r2SCAN meta-GGA predicts that TiNbCo4 (F-43m) (remark: doubtful) has a V/N of 12.7 Å3/atom.
PBE0@PBE predicts that trigonal SnMgSeTe (#156) has a theoretical band gap Eg of 1.39 eV.
PBE+D3(BJ) gives trigonal titanium sulfide (TiS2) (#164) a V/N of 18.0 Å3/atom. Experimentally, it has a volume of 18.96 Å³/atom (diffraction).
r2SCAN+D3(BJ) gives rhombohedral lead tin iodide (PbSnI6) (#146) (under uniaxial strain of -2.4% in the [11-20] direction) a hole effective mass mh* harmonically averaged over directions of 0.986 m_0, a strain energy per atom of 1.226 meV/atom and a uniaxial stress σ (positive in tension) of -0.378 GPa.
DFT (PBEsol) gives tetragonal strontium aluminum zirconium oxide (SrAl2ZrO6) (#123) (at 4 GPa) a V/N of 9.8 Å3/atom.
r2SCAN meta-GGA gives rhombohedral aluminum hafnium zirconium carbide (Al4HfZrC5) (#160) (-1% equibiaxial strain in (0001)) a lattice parameter a of 3.294 Å, a cell parameter along the c axis of 41.05 Å, a mass density of 5.652 g/cm³, an avg. NN distance rNN of 2.072 Å, a shortest C–X distance (X in the first shell) of 1.931 Å and a maximum distance from C to its first-shell neighbors of 2.366 Å.
DFT (PBEsol) gives trigonal indium aluminum nitride (In5AlN6) (#157) an E_f of -0.23 eV atom⁻¹.
r2SCAN meta-GGA gives orthorhombic Au2SiP2 (#63) (at 1.5 GPa) a lattice parameter a of 3.135 Å, a b-axis lattice constant of 11.19 Å, a cell parameter along the c axis of 11.07 Å, a mass density of 8.282 g/cm³, an avg. NN distance rNN of 2.284 Å and a shortest P–X distance (X in the first shell) of 2.145 Å.
DFT-LDA predicts that rhombohedral indium gallium nitride (In4GaN5) (#166) (remark: doubtful: it includes the strain energy of another functional's geometry) has an E_f of -0.22 eV atom⁻¹.
DFT (PBE) gives rock-salt VO (#225) (remark: not the ground state; doubtful) a density of states N(E) averaged over approximately EF ± 0.2 eV of 1.310 states/eV per atom.
r2SCAN meta-GGA gives trigonal Cd3Se2Te (#156) (+2% equibiaxial strain in (0001)) a theoretical lowest direct band-gap energy E_dir of 0.622 eV.
MACE-MPA-0 (machine-learned potential) predicts that hexagonal cadmium sulfide (CdS) (#187) (remark: doubtful: it includes the strain energy of another functional's geometry) has an E_f of -0.36 eV atom⁻¹. In the lab, CdS (α (hexagonal), P63mc) shows a formation enthalpy of -162 kJ/mol (298 K).